Simulation summary

Compound; Symmetry; Case; Method; Remark; Cell volume per atom [Å3/atom]; lab value
AuS2Cl; C222_1, No. 20; -; PET-OMAD-S+D3(BJ) (machine-learned potential); doubtful: it relaxed to a cell whose proportions differ from the given one's by over 8%; 22; -
K2Ca2SbBi; P4mm, No. 99; -; DFT-PBEsol; -; 39; -
Cr8Al; I4/mmm, No. 139; -; DFT-PBEsol; -; 11; -
LiVBr4; P2/m, No. 10; spins parallel; rVV10; -; 25; -
NaSrRhF6; P312, No. 149; +1.6% biaxial strain in the (0001) plane; DFT-r2SCAN; -; 15; -
TaV2N3; R32, No. 155; -; TM; -; 9; -
In3Al3P2As4; P3m1, No. 156; -0.75% biaxial strain in the (0001) plane; SevenNet-l3i5 (machine-learned potential); -; 25; -
LuCoGaO4; Cm; -; DFT-r2SCAN; -; 12; -
RuCo3Ag; R3m, No. 160; at 8 GPa; DFT-r2SCAN; -; 12; -
TiGe3; Cmcm, No. 63; -; DFT-r2SCAN; -; 17; -
YPd4Cu2Si; R-3m, No. 166; +0.75% biaxial strain in the (0001) plane; PET-OMat-S (machine-learned potential); -; 16; -
BaAsO3; Fm-3m; -; DFT-r2SCAN; -; 13; -
NaCl-type MoN; -; -; MS2; -; 10; MoN (P63mc): volume = 10.01 Å³/atom (diffraction)
ordered AgIn0.5Ga0.5O2; P-3m1, No. 164; -; SevenNet-0 (machine-learned potential); -; 14; -
NiPbH6; R-3m, No. 166; -; DFT-PBEsol; -; 9; -
Al4Ni3Ag; P-4m2, No. 115; -; CHGNet 0.3.0 (machine-learned potential); -; 13; -
TiNb4N5; C2/m, No. 12; at 6 GPa; PET-OMat-S (machine-learned potential); -; 11; -
TaW3Se6Te2; P-6m2, No. 187; -; r²SCAN+D3(BJ); -; 22; -
TaMoCN; P3m1, No. 156; -; DFT-r2SCAN; -; 11; -
HfZrTi2Te8; P2/m; -1.5% uniaxial strain along [100]; r²SCAN+D3(BJ); -; 28; -
OsO2F4; P6_1, No. 169; +0.5% biaxial strain in the (0001) plane; rVV10; -; 14; -
Nb5Ag; Cmmm, No. 65; -; SevenNet-l3i5 (machine-learned potential); -; 18; -
beta-AgBiSe2; -; at 1.5 GPa; DFT-HSE06; -; 24; AgBiSe2 (R-3m) at ambient pressure: volume = 24.77 Å³/atom (diffraction)
antifluorite Be2Si; -; -; PET-OMAD-S (machine-learned potential); -; 12; -